Computed values

C₅H₅BrClN [Pca2₁, no. 29], 1 GPa; r²SCAN+D3(BJ) (remark: without LO-TO splitting); highest optical phonon frequency at Γ 3241 cm-1
bromoform (CHBr₃) [P6₃, no. 173]; r²SCAN+D3(BJ) (remark: without LO-TO splitting); highest optical phonon frequency at Γ 3157 cm-1
Co₂AlPb₂ intermetallic [P3̄m1, no. 164]; DFT-LDA (remark: without LO-TO splitting); highest optical phonon frequency at Γ 372 cm-1
Cs2PdMgBr6 [I4/mmm]; PET-MAD-S 1.6 (machine-learned potential) (remark: without LO-TO splitting); highest optical phonon frequency at Γ 335 cm-1
Ta4SnC2Se [P-6m2]; SevenNet-0 (machine-learned potential) (remark: without LO-TO splitting); highest optical phonon frequency at Γ 446 cm-1
CoPdSn2 [P-3m1]; DFT (PBEsol) (remark: without LO-TO splitting); highest optical phonon frequency at Γ 234 cm-1
strontium nickel tantalum oxide Sr₂NiTaO₆ [Fm3̄m, no. 225]; DFT (PBEsol) (remark: without LO-TO splitting); highest optical phonon frequency at Γ 832 cm-1
CS2 [Cmce], at 4 GPa; DFT-LDA (remark: without LO-TO splitting); highest optical phonon frequency at Γ 1547 cm-1 [experiment: CS2 (Cmce) at ambient pressure: highest zone-centre phonon = 1530 cm⁻¹ (ATR infrared)]
Cd₆S₂Se₃Te [Pm, no. 6]; PET-MAD-S 1.6 (machine-learned potential) (remark: without LO-TO splitting); highest optical phonon frequency at Γ 267 cm-1
C4Cl3CoO4Ge [R3], at 0.5 GPa; r²SCAN+D3(BJ) (remark: without LO-TO splitting); highest optical phonon frequency at Γ 2173 cm-1
Hf₄MoIr₃ intermetallic [I4/mmm, no. 139]; PET-OMat-S (machine-learned potential) (remark: without LO-TO splitting); highest optical phonon frequency at Γ 211 cm-1
Y₃Co₂In₄ intermetallic [P6̄, no. 174]; PET-OMat-S (machine-learned potential) (remark: without LO-TO splitting); highest optical phonon frequency at Γ 175 cm-1
rhodium gold germanide Rh₂AuGe [Fm3̄m, no. 225]; DFT (PBEsol) (remark: without LO-TO splitting); highest optical phonon frequency at Γ 190 cm-1
La₂Ir₄GaSn₃ intermetallic [P4̄m2, no. 115]; SevenNet-0 (machine-learned potential) (remark: without LO-TO splitting); highest optical phonon frequency at Γ 209 cm-1
lithium calcium silver phosphide LiCa₂AgP₂ [P6̄m2, no. 187]; DFT (r2SCAN) (remark: without LO-TO splitting); highest optical phonon frequency at Γ 441 cm-1
NbWRuNi5 [Pmm2]; MACE-MPA-0 (machine-learned potential) (remark: without LO-TO splitting); highest optical phonon frequency at Γ 236 cm-1
Ir₂PtCu intermetallic [P4/mmm, no. 123]; rVV10 (remark: without LO-TO splitting); highest optical phonon frequency at Γ 226 cm-1
TiCo₅ intermetallic [F4̄3m, no. 216]; PET-OMat-S (machine-learned potential) (remark: without LO-TO splitting); highest optical phonon frequency at Γ 390 cm-1
magnesium tantalum oxide MgTa₂O₆ [Cmmm, no. 65]; PET-OMat-S (machine-learned potential) (remark: without LO-TO splitting); highest optical phonon frequency at Γ 856 cm-1
Ta₂Co₂SiGe [Pm, no. 6]; MACE-MPA-0 (machine-learned potential) (remark: without LO-TO splitting); highest optical phonon frequency at Γ 331 cm-1
TiPdSi [P-62m]; HSEsol (remark: without LO-TO splitting); highest optical phonon frequency at Γ 386 cm-1
Li₉Zn₂ intermetallic [C2/m, no. 12]; MACE-MPA-0 (machine-learned potential) (remark: without LO-TO splitting); highest optical phonon frequency at Γ 357 cm-1
tungsten molybdenum niobium oxide WMo₂NbO₈ [P2/m, no. 10]; PET-MAD-S 1.6 (machine-learned potential) (remark: without LO-TO splitting); highest optical phonon frequency at Γ 691 cm-1
Ru₃Ni₂Al₅ intermetallic [P2/m, no. 10]; PET-OMat-S (machine-learned potential) (remark: without LO-TO splitting); highest optical phonon frequency at Γ 419 cm-1